HSEsol predicts that Ba2PtCuSb2 (space group P-6m2) has a mean atomic volume of 28.7 Å³/atom. r2SCAN meta-GGA predicts that Co2GaGe (space group Fm-3m) has a mean atomic volume of 11.8 Å³/atom. PET-OMat-S (machine-learned potential) predicts that Al2Te3 (space group C2/c) has a mean atomic volume of 28.1 Å³/atom. DFT-LDA predicts that TaW7 (space group P4/mmm) (biaxial ε∥ = +2%, (100) plane) has a mean atomic volume of 15.9 Å³/atom. PET-OMAD-S (machine-learned potential) gives Sc4PdCu2Ga (space group R-3m) (biaxial ε∥ = +0.5%, (11-20) plane) a mean atomic volume of 17.3 Å³/atom. r2SCAN meta-GGA predicts that HfSiC2 (space group P-4m2) has a mean atomic volume of 13.1 Å³/atom. PET-OMAD-S (machine-learned potential) predicts that NaC9H7O7 (space group P-1) (uniaxial strain ε = -0.5% along [001]) has a mean atomic volume of 10.2 Å³/atom. In experiments on unstrained NaC9H7O7 (P-1), the volume is 10.08 Å³/atom (296 K, diffraction). SCAN+rVV10 gives TiPtS2Se2 (space group P-3m1) a mean atomic volume of 20.6 Å³/atom. PET-OMat-S (machine-learned potential) gives Pt7Sb (space group Fm-3m) a mean atomic volume of 16.2 Å³/atom. SevenNet-l3i5 (machine-learned potential) gives MgPbS2 (space group Pmc2_1) a mean atomic volume of 28.1 Å³/atom. r2SCAN meta-GGA gives PbMn2Cl6 (space group P-31m) (uniaxial strain ε = +1% along [0001]) a mean atomic volume of 25.7 Å³/atom. HSE06 hybrid DFT gives Zr4Ti2WBi (space group Amm2) a mean atomic volume of 20.7 Å³/atom. GGA-PBEsol predicts that Y7In2Se3 (space group C2/m) (biaxial ε∥ = -1.5%, (001) plane) has a mean atomic volume of 25.8 Å³/atom. MEAM (force field) gives TiNi5 (space group Cmmm) (-0.75% biaxial strain in the (001) plane) a mean atomic volume of 11.5 Å³/atom. r2SCAN meta-GGA gives HfZrO4 (space group I41/amd) a mean atomic volume of 10.8 Å³/atom. HSE06 hybrid DFT predicts that Ca2Zn3S3Te2 (space group R3m) has a mean atomic volume of 28.2 Å³/atom.